DFT results

When Y6MnTe2 (P-62m) is calculated with r²SCAN, the cell volume per atom is 27.9 Å^3/atom.
When vanadium on the W site in wurtzite-derived Zn3WN4 is calculated with r2SCAN, against HSE06's band edges, the donor energy level below the bottom of the conduction band is 3.25 eV, the acceptor energy level E_A measured from the top of the valence band is 0.59 eV and the depth of the deepest CTL from the closest band edge is 0.59 eV.
When tetragonal MgHg4Te5 (I-4m2) is calculated with RPBE (remark: relaxed again to a volume 10% larger than its try's), the E_ad of H using RPBE is 0.92 eV.
We ran r²SCAN on a neutral vacancy on the N sublattice in monoclinic Ca3AlN3 (P21/c) (nitrogen-rich environment) and found that its formation energy E_f is 4.29 eV.
We ran r²SCAN on rhombohedral CaHg(CO3)2 (R-3) and found that its elastic shear modulus is 21 GPa and its Young's modulus (Y) is 58 GPa.
When the (010) face of orthorhombic Ba(ClO3)2 (Fdd2) is calculated with r²SCAN, the electron affinity (semilocal DFT) is 1.48 eV and the semilocal ionization energy is 7.51 eV.
When triclinic MoBrCl3 (P-1) is calculated with r2SCAN+U+rVV10, the ΔH_f is -0.92 eV atom⁻¹.
We ran r2SCAN+U on ZnCr2O4 (Fd-3m) and found that its bulk elastic modulus is 199 GPa. When it is measured, the bulk modulus is 183.1 GPa (spinel).
When the (11-20) face of rhombohedral La(HCO2)3 (R3m) is calculated with r²SCAN, the γ_surf is 0.26 J m-2.
When La2Mn3FeSi4 (P-4m2) is calculated with r²SCAN, the ΔH_f is -0.59 eV atom⁻¹.
When the (100) face of tetragonal Pd5PtSi (P4/mmm) is calculated with r²SCAN, the γ_surf is 1.63 J m-2.
When the (010) face of monoclinic Hf2CuGa3 (Cm) is calculated with r²SCAN, the work function is 4.44 eV.
When orthorhombic MgFeGaO4 (Imma) is calculated with r²SCAN, the maximum local magnetic moment is 3.95 Bohr magnetons, the saturation magnetisation μ_0M_s is 0.00 T and the E(lowest non-FM order) − E(FM) is -16 meV per magnetic atom.
We ran r²SCAN on CdZn4S5 (P63mc) and found that its ΔH_f is -0.93 eV atom⁻¹.
When L10 CoPt (P4/mmm) is calculated with r²SCAN, the maximum local magnetic moment is 2.20 Bohr magnetons, the saturation magnetisation μ_0M_s is 1.07 T, the spin polarization ratio at the Fermi energy (absolute value) is 59 % and the E(lowest non-FM order) − E(FM) is 25 meV per magnetic atom. When CoPt (P4/mmm) is measured, the ordered moment is 1.7 μB (for Co, on a powder) and the net moment is 1.2 μB/atom.
When rhombohedral Zr8V15SbO56 (R3) is calculated with r²SCAN, the cell volume per atom is 17.6 Å^3/atom.
We ran r²SCAN on the (001) face of tetragonal Hf4RuCu (P4/mmm) and found that its γ_surf is 1.86 J m-2.
We ran G₀W₀@r2SCAN on BiTa7O19 (P-6c2) (start: r²SCAN) and found that its G0W0-corrected r2SCAN minimum direct band gap is 4.82 eV and its G₀W₀/r²SCAN gap difference E_g(direct) − E_g(fundamental) is 0.04 eV.
When Ca2CuGa (P21/m) is calculated with r2SCAN+rVV10, the net spin moment is 0.00 μ_B/atom.
We ran r²SCAN on tetragonal Mg2SnGeP4 (I-4) and found that its cell volume per atom is 23.5 Å^3/atom.
We ran r²SCAN on orthorhombic Pd5Ga2Si (Pbam) and found that its cell volume per atom is 14.5 Å^3/atom.
When hexagonal AcNi2 (P6/mmm) is calculated with r2SCAN, harmonic, the lowest Γ-point optical phonon frequency (r2SCAN, negative if imaginary) is 95 1/cm, the highest optical phonon frequency at the Gamma point calculated with r2SCAN without LO/TO splitting is 224 1/cm, the r2SCAN frequency of the softest cell-doubling mode (imaginary shown as negative) is 56 1/cm, the wavenumber of the largest imaginary mode at the r²SCAN level (written as negative, 0 if absent) is 0 1/cm, the max. phonon freq. (r2SCAN) is 226 1/cm and the average phonon frequency ⟨ω⟩ calculated with r2SCAN is 122 1/cm.
We ran r2SCAN+rVV10 on the (110) face of tetragonal La2O (P4/mmm) and found that its γ_surf is 0.87 J m-2.
When Ba3MnNb2O9 (P-3m1) is calculated with r²SCAN, the density ρ is 6.29 g/cc, the formation energy ΔE_cp relative to the most competing phases is -46 meV per atom and the E_coh is 6.26 eV atom⁻¹. Experimentally, Ba3MnNb2O9 (P-3m1) has a density of 6.337 g/cm³ (perovskite, theoretical density from lattice constants).
We ran r²SCAN on the (10-10) face of hexagonal Mg3Zr5C (P63/mcm) and found that its work function is 3.81 eV.
We ran r²SCAN on the (111) face of cubic Cu3As (Pm-3m) and found that its meta-GGA (r2SCAN) adsorption energy for *H is -0.55 eV, its meta-GGA (r2SCAN) adsorption energy for *O is 0.67 eV and its r2SCAN-calculated ΔΔE_ads(H − O) is -1.22 eV.
When orthorhombic ZrSe5 (Cmcm) is calculated with r2SCAN+rVV10, the net spin moment is 0.00 μ_B/atom.
We ran derived from HSE06, and from the study of self-trapping (r2SCAN, with the carrier's self-interaction removed), with any spin-orbit correction on AlTaO4 (Pbcn) and found that its computed electron polaron level relative to the valence band maximum, with any spin-orbit correction to E_g is 4.07 eV.
We ran r2SCAN+rVV10 on rhombohedral BaPb(BO3)2 (R-3) and found that its ΔH_f is -2.37 eV atom⁻¹.
We ran r²SCAN on Y2FeGe4 (Amm2) and found that its ΔH_f is -0.58 eV atom⁻¹.
We ran the study of doping limits (r2SCAN, against HSE06's band edges) on ilmenite NaBiO3 and found that its n-type doping limit (E_CBM − E_F) is -1.53 eV and its p-type doping limit above the VBM is 2.00 eV.
When a Ne interstitial defect in rhombohedral Y5Zr3N8 (R-3m) is calculated with r²SCAN, the binding energy E_b of one inserted Ne atom is -5.24 eV, the ΔV on adding one Ne atom is 11.6 Å^3 and the M_tot(host cell + one Ne atom) − M_tot(host cell) is 0.00 Bohr magnetons.